DFT results

We ran r2SCAN+rVV10 on Hf3ZnN (space group Cmcm, No. 63) and found that its K_0 is 166 GPa.
Experimentally, SiO2 (Fd-3m) has a formation enthalpy of -906 kJ/mol (β cristobalite, 298 K). We ran DFT-r2SCAN on silicon dioxide (space group Fd-3m, No. 227) and found that its ΔE_f is -3.00 eV per atom.
We ran DFT-r2SCAN on Al32F (space group P-43m, No. 215) (nonmagnetic calculation) and found that its volume per atom is 15.8 Å³/atom.
We ran DFT-PBEsol on the (211) surface plane of A15 trimolybdenum silicide (space group Pm-3n, No. 223) and found that its specific surface energy is 2.98 J m⁻².
When Ti4VGa3 (space group I4/mmm) is calculated with DFT-r2SCAN, the total magnetic moment per atom is 0.00 μ_B/atom.
We ran r2SCAN+rVV10 on Cu2BeGeSe4 (space group I-42m, No. 121) and found that its ρ is 5.43 g/cm3, its formation energy with respect to competing phases is 35 meV atom⁻¹, its cohesive energy is 3.80 eV per atom and its total density of states (TDOS) at E_F is 0.01 per eV per atom.
Measurements on B6.5C (alloy, R-3m) find a density of 2.44 g/cm³ (X-ray). We ran DFT-r2SCAN on boron carbide (B13C2) and found that its ρ is 2.46 g/cm3, its formation energy with respect to competing phases is -7 meV atom⁻¹, its cohesive energy is 6.47 eV per atom and its total density of states (TDOS) at E_F is 0.22 per eV per atom.
We ran derived from HSE06, and from the study of self-trapping (r2SCAN+rVV10, with the carrier's self-interaction removed), with any spin-orbit correction on SrPbO2 (space group Pmmn) and found that its calculated bandgap with any SOC correction, minus the depth of the hole polaron level is 1.14 eV.
Experimentally, Cu3AsS4 (Pmn21) has a volume of 18.46 Å³/atom (diffraction). When Cu3AsS4 (space group Pmn21) is calculated with DFT-PBEsol, the volume per atom is 17.7 Å³/atom.
When spinel zinc gallate (space group Fd-3m, No. 227) is calculated with DFT-HSE06, the calculated E_g (direct) is 4.63 eV.
Measurements on TaS2 (hexagonal) find a formation enthalpy of -1.223 eV/atom (298 K). We ran vdW-DF-cx on 1T-TaS2 (space group P-3m1) and found that its ΔE_f is -1.11 eV per atom.
We ran r2SCAN+rVV10 on the (105) surface plane of La4SnTe3 (space group I4/mmm, No. 139) and found that its specific surface energy is 0.84 J m⁻².
We ran DFT-r2SCAN on Sr2Au3Bi (space group Fmmm, No. 69) and found that its ρ is 9.72 g/cm3, its formation energy with respect to competing phases is 34 meV atom⁻¹, its cohesive energy is 3.48 eV per atom and its total density of states (TDOS) at E_F is 0.30 per eV per atom.
We ran r2SCANh on Ag2Al2SeS3 (space group C2) and found that its total magnetic moment per atom is 0.00 μ_B/atom.
We ran DFT-r2SCAN on the (111) surface plane of Ti6PtSb (space group Pm-3, No. 200) and found that its workfunction is 3.51 eV.
When Sc6CuAl3 (space group C2/m) is calculated with DFT-r2SCAN, the Wulff-shape surface energy Σγ_hkl A_hkl/ΣA_hkl is 1.35 J m⁻², the fractional area of the dominant set of symmetry-equivalent faces on the Wulff polyhedron is 22 %, the flatness of the Wulff construction is 1.042, the Wulff shape elongation is 1.01, the sphericity (Wulff construction) is 0.96 and the formation energy of a 5 nm nanoparticle is -0.109 eV per atom.